Simulation summary

hybrid DFT (HSE06) gives BaPbZr2O6 (No. 123) a calculated E_g (direct) of 4.745 eV.
DFT (LDA) gives Co3Ni3Sb2 (No. 99) a net magnetization of 0.08 Bohr magnetons per atom.
PBE+D3(BJ) gives Au2BrI (Amm2) a density ρ of 8.914 g/cc, an average nearest-neighbor distance of 2.619 angstrom, a unit cell dimension a of 3.804 angstrom, a unit-cell parameter b of 6.987 angstrom, a cell parameter along the c axis of 8.422 angstrom and a ⟨d_NN⟩ (Br site, 2-fold coordination) of 2.582 angstrom.
PBE+D3(BJ) predicts that Sn3GeSi2N8 (Pm) (-0.8% biaxial strain in the (010) plane) has an E(ε) − E(0) of 1.543 meV/atom and an average in-plane normal stress (+ tensile, − compressive) of -2.322 GPa.
PET-MAD-S 1.6+D3(BJ) (machine-learned potential) gives Ru4Ge3Si (No. 146) an incompressibility of 158 GPa.
DFT (PBE) gives Cu2ScGaO4 (No. 164) a density ρ of 5.204 g/cc, an average nearest-neighbor distance of 1.907 angstrom, a unit cell dimension a of 3.129 angstrom, a cell parameter along the c axis of 11.51 angstrom and a ⟨d_NN⟩ (Sc site, 6-fold coordination) of 2.097 angstrom.
DFT (PBE) predicts that In2SeS (No. 31) has a hole effective mass (harmonic mean over directions) of 0.681 mₑ, a G_Hill of 14.27 GPa, a Young's modulus (Voigt–Reuss–Hill average) of 33.82 GPa, a Voigt-Reuss-Hill Poisson ratio ν_VRH of 0.184 and an aggregate compressional wave velocity V_P of 2.682 km s⁻¹.
vdW-DF-cx gives TaWRh6 (P4/mmm) a DOS within ~0.2 eV of E_F of 0.571 states/eV per atom.
rev-vdW-DF2 gives ScB2N3 (No. 156) a cell volume per atom of 9.2 Å³/atom.
DFT (PBE) predicts that hexagonal CdSe has a cell volume per atom of 29.9 Å³/atom. In the lab, it shows a volume of 28.05 Å³/atom (diffraction).
DFT (PBEsol) predicts that Ti3Co2Ni2Si5 (No. 25) (+3% biaxial strain in the (001) plane, other dimensions held) has a DOS within ~0.4 eV of E_F of 0.453 states/eV per atom.
DFT (PBEsol) gives Cu2CdSnO4 (No. 164) (-0.75% biaxial strain in the (0001) plane) a calculated VBM–CBM gap of 0.00 eV.
rev-vdW-DF2 predicts that SnTaMoSe6 (No. 156) has a DOS within ~0.2 eV of E_F of 0.397 states/eV per atom.
WC gives L12 Ag3Au (No. 221) an incompressibility of 131 GPa.
DFT (PBEsol) gives olivine FePO4 (Pnma) (remark: not the ground state) an enthalpy of formation of -1.84 eV/atom. Measurements on it find a formation enthalpy of -299.6 kcal/mol (heterosite).
DFT (LDA) gives In4TeSe2S (No. 160) (-1.5% biaxial strain in the (0001) plane) a calculated E_g (direct) of 0.159 eV.
PBE0@PBE gives Mo2S3Se (No. 156) (-3% uniaxial strain along [0001]) a calculated VBM–CBM gap of 1.61 eV. In the lab, Mo2S3Se (alloy, P63/mmc) shows an optical gap of 1.79 eV (1 layer, photoluminescence).
DFT (PBE) gives NaCuZnTe2 (No. 115) a calculated E_g (direct) of 0.505 eV.
optB86b-vdW gives VFeIrGe (No. 216) (remark: not the ground state; doubtful: it includes the strain energy of another functional's geometry) an enthalpy of formation of -0.22 eV/atom.
AM05 predicts that WAlN2 (No. 156) (+2.4% biaxial strain in the (0001) plane) has a cell volume per atom of 11.4 Å³/atom.
PW91 gives GeSi2 (No. 156) (+2% uniaxial strain along [0001], other dimensions held) an effective mass of electrons of 0.29 mₑ.
revPBE gives Ni2OSe (No. 166) a DOS within ~0.2 eV of E_F of 0.998 states/eV per atom and a Fermi velocity averaged over the Fermi surface of 2.468 10⁵ m/s.
DFT (r2SCAN) predicts that WMo (No. 65) (+1% biaxial strain in the (010) plane) has a cell volume per atom of 16.0 Å³/atom.
DFT (PBE) predicts that Zn3O2Se (No. 44) has a calculated VBM–CBM gap of 0.00 eV.